Calculated properties

chalcopyrite InAgSe2 (space group I-42d, No. 122); PET-OMat-S+D3(BJ) (machine-learned potential); volume 27.8 Å³/atom; vs observed: volume = 27.27 Å³/atom (diffraction)
Co3IrSi2 (space group Pmc2_1, No. 26); GGA-PBEsol; magnetic moment per atom 0.16 μ_B/atom
GaTl2Cs3O6 (space group C2/m, No. 12); GGA-PBEsol (remark: doubtful); hole effective mass (harmonic mean over directions) 1.493 m_e
(10-10)-oriented ZnNiCe surface (space group P-62m, No. 189), 5.9 Å film; PBEsol+SOC; magnetic moment per atom 0.24 μ_B/atom